InAs3O9 (Cc) by derived from HSE06, and from the study of self-trapping (r2SCAN, with the carrier's self-interaction removed), with any spin-orbit correction → theoretical conduction band minimum relative to the small hole polaron level, with any spin-orbit correction to E_g 2.33 eV
mercuric iodide (Ibam) by HSE06+D3 → atomic volume 38.0 Å³ per atom [experiment: HgI2 (P42/nmc): volume = 39.46 Å³/atom (diffraction)]
(170) CuBeAlSiPN₅ surface (C222₁) by r2SCAN → γ_surf 2.40 J m⁻²
La₄Cu₃Ge₂O₆ (C2/m) by r2SCAN → atomic volume 16.0 Å³ per atom